{"formula": "Ni", "xc": "DFT (PBEsol)", "near-Fermi-level density of states (DOS, window half-width ≈ 0.2 eV) [states/eV per atom]": 1.626, "mean Fermi velocity ⟨v_F⟩ [10⁵ m/s]": 2.901, "spin polarization near E_F [%]": -78.80, "largest atomic spin magnetic moment [μ_B]": 0.662, "experiment": "ordered moment = 0.62 μB (for Ni, neutron scattering)"}